Within r2SCAN+D3(BJ), GeAsSe (space group No. 52) (biaxially strained by +0.75% in the (001) plane) is found to have a length of lattice vector a of 5.120 Å, a b lattice parameter of 10.26 Å, a lattice parameter c of 11.80 Å, a density of 4.856 g/cm3, a ⟨dNN⟩ of 2.398 Å and a shortest bond length from Ge to its first coordination sphere of 2.360 Å. Measurements on GeAsSe (Pnna) find a = 5.062, b = 10.117, c = 11.687 Å (diffraction, on the paper's own axes). Measurements on unstrained GeAsSe (Pnna) find a density of 5.03 g/cm³ (X-ray density, X-ray diffraction).

Rb₃CrSe₄ (space group No. 217) was studied in PBEsol, where its length of lattice vector a equals 8.101 Å, its density equals 3.900 g/cm3 and its ⟨dNN⟩ equals 2.649 Å.

Nd₂FeCrO₆ (space group No. 123) was studied in PBEsol, where its length of lattice vector a equals 3.764 Å, its lattice parameter c equals 7.630 Å, its density equals 7.564 g/cm3 and its ⟨dNN⟩ equals 2.040 Å.

Within r²SCAN, In₃Al₂N₂P₃ (space group No. 160) (biaxially strained by -3% in the (0001) plane) is found to have a length of lattice vector a of 3.677 Å, a lattice parameter c of 47.26 Å, a density of 4.677 g/cm3, a ⟨dNN⟩ of 2.195 Å, a shortest bond length from In to its first coordination sphere of 2.157 Å and a distance from In to its farthest first-shell neighbor of 2.550 Å.

C8H8OS2 (space group P-1) was studied in r2SCAN+D3(BJ) (remark: doubtful: the cell may not be fully relaxed), where its length of lattice vector a equals 6.752 Å and its b lattice parameter equals 7.852 Å.

Within HSE06, RbCl₂ (space group No. 139) (biaxially strained by -1.5% in the (110) plane) is found to have a length of lattice vector a of 4.597 Å, a lattice parameter c of 21.35 Å, a density of 2.302 g/cm3, a ⟨dNN⟩ of 2.719 Å, a shortest bond length from Cl to its first coordination sphere of 2.057 Å and a distance from Cl to its farthest first-shell neighbor of 2.853 Å.

Within PBEsol, CoPt7 (space group Fm-3m) (spins alternating (001) planes) is found to have a length of lattice vector a of 7.757 Å, a density of 20.27 g/cm3 and a ⟨dNN⟩ of 2.742 Å.

Within HSE06, Mg3Hg4Se2Te5 (space group R3m) is found to have a length of lattice vector a of 4.524 Å, a lattice parameter c of 77.08 Å, a density of 6.095 g/cm3, a ⟨dNN⟩ of 2.737 Å, a shortest bond length from Te to its first coordination sphere of 2.776 Å and a distance from Te to its farthest first-shell neighbor of 2.843 Å.